First-principles data

AMSET without the carriers' screening of phonons (r²SCAN's bands fitted to HSE06's, with spin-orbit coupling) gives Cu2Ga2SeS3 (space group C2) a fraction of hole scattering due to polar phonons in the pure crystal at 900 K of 96 %, an AMSET p-type PF_best/PF_worst at 900 K and the optimal doping for the best axis of 1.0, a (S²σ)_max for hole doping along the highest-PF axis (AMSET, T = 900 K) of 28.7 μW/(cm K²), a hole conductivity σp from AMSET (10¹⁹ holes/cm³, 900 K) of 15 S/cm and a hole mobility at p = 10¹⁹ cm⁻³ and 900 K (AMSET) of 9 cm²/Vs.
r²SCAN predicts that NbCoRu2 (space group Amm2) has a net magnetization of 0.0 Bohr magnetons per atom.
r²SCAN+rVV10, for the best-conducting or the mean polarisation gives TlAg4Se3 (space group P4/mmm) (remark: above a zero of ε1 at 0.98 eV that is too damped to count) a lowest plasmon energy ħω_p (highest-conductivity or averaged polarization) of 12.39 eV.
Experimentally, Zn0.75Mg0.25S (alloy, P63mc) has a band gap of 3.95 eV (film, 300 K, optical transmission). HSE gives MgZn3S4 (space group P-43m) a calculated smallest direct gap of 3.63 eV.
r²SCAN predicts that Tm6Ni2Pb (space group Immm) has a width of the hyperbolic energy window of 0.00 eV, a C* of 3, a CIE 1976 lightness (L*) of 77, a CIE a* of 1, a b* of 3 and a minimum plasma energy over polarizations of 1.27 eV.
r²SCAN predicts that α-MgSO4 has a modulus of rigidity (G) of 56 GPa and a Young's modulus of elasticity of 134 GPa.
a fit to the RPA's screening (on r²SCAN's bands) predicts that CuCd2InS4 (space group I-42m) has a screening wave vector of 1.23 Å⁻¹.
r²SCAN+rVV10 gives TaRu2 (001) (space group I4/mmm) a work function of 4.4 eV.